Task: estimate the PBEsol result for cristobalite-type BAsO4 [I-4].
Answer: volume 12 Å³/atom
Experimentally, BAsO4 (I-4) has a volume of 11.26 Å³/atom (diffraction).

Task: estimate the HSE06 result for Ge4Si [R3m].
Answer: volume 22 Å³/atom